DFT results

1. ZnSnAl4O8 [C2/m], -0.75% biaxial strain in the (001) plane: DFT (PBEsol) atomic volume 10.5 Å³ per atom
2. GeSi$_{2}$ [No. 8], +1.5% biaxial strain in the (001) plane: Tersoff (force field) atomic volume 21.2 Å³ per atom
3. Ga5AlAs6 [Cm], -0.8% uniaxial strain along [001]: GFN1-xTB (tight binding) atomic volume 23.6 Å³ per atom
4. AgSbOS [No. 156]: MACE-MPA-0 (machine-learned potential) (remark: doubtful: it relaxed to a cell whose proportions differ from the given one's by over 8%) atomic volume 22.4 Å³ per atom
5. TiZr$_{2}$HfO$_{8}$ [No. 121]: DFT (r2SCAN) atomic volume 11.0 Å³ per atom
6. γ-titanium aluminide [No. 123]: SCAN atomic volume 16.0 Å³ per atom
7. AgLi$_{2}$F$_{4}$ [No. 65]: DFT (PBE) atomic volume 12.7 Å³ per atom
8. AuPdZn2 [Fm-3m]: PET-MAD-S 1.6 (machine-learned potential) atomic volume 14.7 Å³ per atom
9. zircon-type lanthanum vanadate, -1% biaxial strain in the (100) plane: PET-OMat-S (machine-learned potential) atomic volume 15.4 Å³ per atom [measured: unstrained LaVO4 (P21/c): volume = 13.90 Å³/atom (293 K, diffraction)]
10. TiSn3S7Te [R3m], +0.75% biaxial strain in the (0001) plane: PET-MAD-S 1.6 (machine-learned potential) atomic volume 24.4 Å³ per atom
11. PbFCl-type calcium hydride bromide, +2% biaxial strain in the (001) plane: PBE+D3(BJ) atomic volume 18.9 Å³ per atom [measured: unstrained CaHBr (P4/nmm): volume = 19.62 Å³/atom (diffraction)]
12. ZnMn$_{2}$CdTe$_{4}$ [No. 160], +1.6% uniaxial strain along [11-20]: DFT (PBE) atomic volume 32.6 Å³ per atom
13. Hf$_{3}$TiC$_{3}$N [No. 160]: DFT (PBE) atomic volume 11.8 Å³ per atom
14. KRbS$_{3}$ [No. 36], +1.5% uniaxial strain along [001]: DFT (LDA) atomic volume 25.9 Å³ per atom
15. Sn$_{2}$ZnMgO$_{6}$ [No. 146]: MACE-MPA-0 (machine-learned potential) atomic volume 11.8 Å³ per atom
16. Ge5Si [P-3m1]: DFT (r2SCAN) atomic volume 22.3 Å³ per atom
17. Hf2NTe [Pmm2]: MS2 atomic volume 17.3 Å³ per atom
18. magnesium tin nitride [No. 156]: revPBE atomic volume 14.8 Å³ per atom
19. CuRh [No. 51], -1.2% uniaxial strain along [010]: MACE-MPA-0 (machine-learned potential) atomic volume 13.2 Å³ per atom
20. Cu7Zn [P2/m], -1% uniaxial strain along [100]: DFT (PBEsol) atomic volume 11.5 Å³ per atom
21. HgPt$_{2}$Te$_{3}$ [No. 164], -3% biaxial strain in the (0001) plane: MACE-MPA-0 (machine-learned potential) atomic volume 25.8 Å³ per atom
22. cesium-I: PET-OMAD-S (machine-learned potential) atomic volume 109.1 Å³ per atom [measured: volume = 110.45 Å³/atom (5 K, diffraction)]
23. Pb2Bi2Te5 [Cm]: PET-MAD-S 1.6 (machine-learned potential) atomic volume 36.9 Å³ per atom
24. WTiO4 [Cmmm]: DFT (PBE) atomic volume 11.0 Å³ per atom